Computed values

SrSnS₃ in Cmcm / HSE06 / calculated max. energy gap near EF 1.111 eV / calculated energy of the lowest unoccupied state relative to the highest occupied state 1.111 eV
Ti5Ru6Sb in Immm, (001) surface, 19.6 Å film / r2SCAN+SOC (remark: doubtful: it includes the strain energy of another functional's geometry) / specific surface energy 2.91 J/m^2
Pd6Ge2S in P-62m, (10-10) surface, 12.0 Å film / PBEsol / specific surface energy 1.45 J/m^2
Zr₄RhCo in I422, neutral point defect Bᵢ, 24-atom cell, chemical potentials of the pure elements / r2SCAN / defect formation energy -0.22 eV
MgRh3In2 in P-3m1, (10-10) surface, 3.9 Å film / r2SCAN / ⟨dNN⟩ 2.646 Å / film thickness measured between the outermost atomic centers 2.829 Å / smallest interatomic separation 2.622 Å
Mg₃Pd₄Al₂ in P3̄m1, neutral point defect V_Mg (8-fold site), periodic cell with 36 atoms / r2SCAN / mean density of states in a window of roughly ±0.4 eV centred on EF 0.374 states/eV per atom
Cu2ZnSiSe4 in Pmn21, Ga substituting for Zn, 1 in 4 / HSE06 / calculated max. energy gap near EF 1.014 eV / calculated energy of the lowest unoccupied state relative to the highest occupied state 0.000 eV [measured: Cu2ZnSiSe4 (Pmn21): band gap 2.35 eV (roughly, a direct gap, at room temperature, by electrolyte electroreflectance, on a single crystal)]
PdCu₃ in P6₃/mmc, neutral point defect Hᵢ, 24-site supercell, μ_Pd at the Pd-rich limit / rev-vdW-DF2 (remark: doubtful: it includes the strain energy of another functional's geometry) / defect formation energy 0.40 eV
Pb₂Bi₂S₃Po₂ in P3̄m1, point defect Se_Po, sublattice concentration 1/8 / r2SCAN+rVV10 / a-axis lattice constant 4.255 Å / lattice parameter c 17.00 Å / average nearest-neighbor distance at the 3-coordinate dopant site 2.860 Å / change in average atomic volume -0.943 %
(101̄0) CaCdPb surface in P6̄2m, 6.7 Å slab / r2SCAN / work function φ 3.30 eV
Ag₂In₂SSe₃ in C2 / TM (remark: doubtful: this method may have relaxed the cell to another structure than the given one) / atomic volume 25.8 Å3/atom
Ta₂Ni₃ in P4/nmm, point defect Nb_Ta (10-fold site), sublattice concentration 1/16 / r2SCAN / mean density of states in a window of roughly ±0.4 eV centred on EF 0.471 states/eV per atom
ordered Mg₀.₆₂₅Cd₀.₃₇₅S in P4̄, point defect Cu_Cd (site 1 of 2), sublattice concentration 1/6 / AK13 / calculated max. energy gap near EF 3.654 eV / calculated energy of the lowest unoccupied state relative to the highest occupied state 0.158 eV
BaInP in P4/nmm / PET-OMAD-S (machine-learned potential) (remark: without LO-TO splitting) / highest-frequency Γ mode without LO–TO splitting 315 1/cm
Pd₃Sn in I4/mmm / SevenNet-l3i5 (machine-learned potential) / ΔEf -0.50 eV/atom
HgZn₂S₂Se in P3m1 / HSE06 / calculated minimum direct energy gap 1.574 eV / orientationally averaged effective hole mass (harmonic average) 0.329 m₀